With r²SCAN, we obtain for Mg2Ni3Si (R-3m) (-1% uniaxial strain along [0001]) a cell parameter a of 4.959 angstrom, a cell parameter along the c axis of 10.86 angstrom, a calculated density of 5.448 g/cm^3, a mean nearest-neighbour (NN) spacing of 2.428 angstrom, a minimum first-shell distance around Ni of 2.307 angstrom and a first-shell Ni bond distance (max.) of 2.830 angstrom. Experiment gives unstrained Mg2Ni3Si (R-3m) a = 5.004, c = 11.089 Å.